C6H6CdN4O4 (P-1): theory against experiment

Volume. Calculations give 10.49 Å³/atom with r2SCAN+rVV10. Measurements give 10.62 Å³/atom (223 K, diffraction).